Simulation summary

* CeMg in Pm-3m: PW91 cell volume per atom 27.8 A^3/atom [measured: volume = 29.61 Å³/atom (diffraction)]
* AlBNSb in Pmm2, orthorhombic: vdW-DF-C09 cell volume per atom 16.1 A^3/atom
* ZrHfSr$_2$O$_6$ in Fm$\bar{3}$m, cubic: WC cell volume per atom 14.0 A^3/atom
* Zn$_2$Mg$_5$O$_7$ in R$\bar{3}$m, rhombohedral, +4.5% uniaxial strain parallel to [11$\bar{2}$0]: DFT-PBEsol cell volume per atom 9.7 A^3/atom
* Ba3ZrSn2O9 in Cmmm: DFT-PBE cell volume per atom 14.9 A^3/atom
* magnesium germanium nitride in P2$_1$/c, monoclinic, (010) plane strained biaxially by +1%: RPBE cell volume per atom 13.3 A^3/atom
* TiCoSi in P-62m: DFT-PBEsol cell volume per atom 12.6 A^3/atom
* ordered Hg$_{0.2}$Zn$_{0.8}$S in R3m, rhombohedral: DFT-PBEsol cell volume per atom 20.4 A^3/atom
* Mn$_5$CdTe$_6$ in C2/m, monoclinic: DFT-PBE cell volume per atom 23.9 A^3/atom
* CuSn2 in Cmmm: DFT (LDA) cell volume per atom 21.2 A^3/atom
* Cu$_2$Ba$_2$PSb in P$\bar{6}$m2, hexagonal: DFT-PBEsol cell volume per atom 25.5 A^3/atom
* Bi4S3Te3 in C2/m: r2SCAN+rVV10 cell volume per atom 31.4 A^3/atom
* ordered Cd$_{0.2}$Hg$_{0.8}$Se in I$\bar{4}$m2, tetragonal: DFT-PBE cell volume per atom 30.6 A^3/atom
* MoWGe$_2$Si$_2$ in Amm2, orthorhombic, (001) plane strained biaxially by +1%: PET-MAD-S 1.6 (machine-learned potential) cell volume per atom 14.4 A^3/atom
* praseodymium cuprate in I4/mmm, tetragonal: DFT-PBEsol cell volume per atom 12.8 A^3/atom [measured: volume = 13.69 Å³/atom (diffraction)]
* Na$_2$Mn$_2$AsBi in P4mm, tetragonal: DFT-PBE cell volume per atom 23.4 A^3/atom